Task: estimate the DFT-r2SCAN result for Al2Ge2O7 [C2/c, monoclinic].
Answer: shear modulus 67 GPa and Young's modulus 170.6 GPa

Q: What does r2SCAN+U give for YMnW2O8 [P-1, triclinic]?
A: The computed least direct gap is 1.01 eV.

Q: What does DFT-r2SCAN give for KAu3In4 [P4/mmm, tetragonal]?
A: The volume is 25.1 Å³ per atom.

Q: What does r2SCAN+rVV10 give for Ag2HgGeS4 [Pc, monoclinic]?
A: The density is 5.63 g/cm³, the energy above competing phases is -6 meV/atom and the cohesive energy is 3.22 eV/atom.
Measurements on Ag2HgGeS4 (orthorhombic) find a density of 5.629 g/cm³ (X-ray density).

Task: estimate the r2SCANh result for ZnGeAsP [I212121].
Answer: computed least direct gap 1.76 eV, computed band gap with spin-orbit coupling 1.65 eV, density 4.80 g/cm³ and energy above competing phases 7 meV/atom

Task: estimate the r2SCAN+rVV10 result for the (0 0 1) facet of stannite-type Cu2HgGeTe4.
Answer: ionization potential 4.78 eV

Task: estimate the r2SCAN+U result for BaCo2(PO4)2 [P-3, trigonal].
Answer: bulk modulus 78 GPa

Q: What does r2SCAN+rVV10 give for PmSe [Fm-3m, cubic]?
A: The volume is 25.6 Å³ per atom.

Task: estimate the DFT-r2SCAN result for Ag2SnTe2Se [Cmc21, orthorhombic] (temperature: 100).
Answer: lattice thermal conductivity along c at 100 K by the Boltzmann equation in r2SCAN 2.52 W/(m K)

Task: estimate the DFT-r2SCAN result for CrV2S4 [C2/m, monoclinic].
Answer: largest atomic moment 2.66 μB, magnetisation 0.00 T, size of the spin polarisation at Fermi level 0.00 % and lead of parallel spins over the best other order -113 meV per magnetic atom

Task: estimate the DFT-r2SCAN result for YHfN2 [R-3m].
Answer: shear modulus 164 GPa and Young's modulus 396 GPa

Q: What does DFT-r2SCAN give for the (021) surface of Ca3PdSi3 [Cmcm]?
A: The work function is 2.51 eV.

Q: What does HSEsol give for RbKSbF5 [Cmcm]?
A: The computed band gap is 6.02 eV.

Task: estimate the DFT-r2SCAN result for Mn2Co3Si [Cmmm, orthorhombic].
Answer: largest atomic moment 3.30 μB, magnetisation 1.59 T, size of the spin polarisation at Fermi level 71 % and lead of parallel spins over the best other order 41 meV per magnetic atom

Task: estimate the DFT-r2SCAN result for NaCl-type PaC.
Answer: net moment 0.00 μB per atom

Task: estimate the DFT-r2SCAN result for the (1 1 6) facet of ThAgSn2 [I4/mmm, tetragonal].
Answer: surface energy 1.00 J/m²

Task: estimate the DFT-r2SCAN result for CaAu5Cd [I-4m2].
Answer: volume 19.9 Å³ per atom

Task: estimate the r2SCAN+U+rVV10 result for the (1 0 0) facet of Li2Mn2Si2O7 [Ama2, orthorhombic].
Answer: surface energy 1.03 J/m²

Q: What does DFT-r2SCAN give for Ni7Cu [Fm-3m, cubic]?
A: The computed band gap is 0.00 eV.

Q: What does DFT-r2SCAN give for YTiNbO6 [P21/c]?
A: The volume is 11.7 Å³ per atom.

Task: estimate the r2SCAN+rVV10 result for the (0 0 1) facet of Y2O2Se [I4/mmm, tetragonal] (remark: may be polar).
Answer: surface energy 2.34 J/m²

Task: estimate the r2SCAN+U result for β-Cr2P2O7.
Answer: volume 11.7 Å³ per atom
When Cr2P2O7 (C2/c) is measured, the volume is 11.83 Å³/atom (140 K, diffraction).

Task: estimate the DFT-PBEsol result for antiperovskite Ca3GeN.
Answer: net moment 0.00 μB per atom

Q: What does r2SCAN+D4 give for ScGeTe4 [P-1, triclinic] (temperature: 300)?
A: The lattice thermal conductivity in its best direction at 300 K by the Boltzmann equation in r2SCAN is 1.41 W/(m K), the mean lattice thermal conductivity with one isotope of each element at 300 K by the Boltzmann equation in r2SCAN is 0.94 W/(m K), the share of the heat-carrying phonons' scattering that is by four-phonon collisions at 300 K by the Boltzmann equation in r2SCAN is 7.9 %, the free path beyond which half of the heat is carried at 300 K by the Boltzmann equation in r2SCAN is 19.4 nm, the lattice thermal conductivity along a at 300 K by the Boltzmann equation in r2SCAN is 1.14 W/(m K) and the lattice thermal conductivity along b at 300 K by the Boltzmann equation in r2SCAN is 1.34 W/(m K).

Q: What does DFT-r2SCAN give for ZnNi2O4 [I41/a, tetragonal]?
A: The energy of formation is -1.28 eV per atom.

Task: estimate the DFT-r2SCAN result for the (1 1 1) facet of Nb3Fe20B6 [Fm-3m, cubic].
Answer: work function 4.29 eV

Task: estimate the HSEsol result for In2S [R-3m, rhombohedral].
Answer: net moment 0.00 μB per atom

Task: estimate the DFT-r2SCAN result for the (3 3 2) facet of W4Mo5 [I4/mmm, tetragonal].
Answer: surface energy 3.38 J/m²

Q: What does DFT-r2SCAN give for Sc2SBr2 [P3m1, trigonal] (element: S, hole: whole)?
A: The distance of the first peak above the first inflection is 1.6 eV.

Task: estimate the DFT-r2SCAN result for the (10-12) facet of Ti5Sn3 [P63/mcm, hexagonal].
Answer: work function 4.28 eV

Task: estimate the r2SCAN+rVV10 result for CaTi2SnO6 [Amm2, orthorhombic].
Answer: density 4.62 g/cm³, energy above competing phases 39 meV/atom and cohesive energy 6.29 eV/atom

Q: What does r2SCAN+rVV10 give for the (2 2 1) facet of Lu3InS6 [Cmc21, orthorhombic]?
A: The surface energy is 0.73 J/m².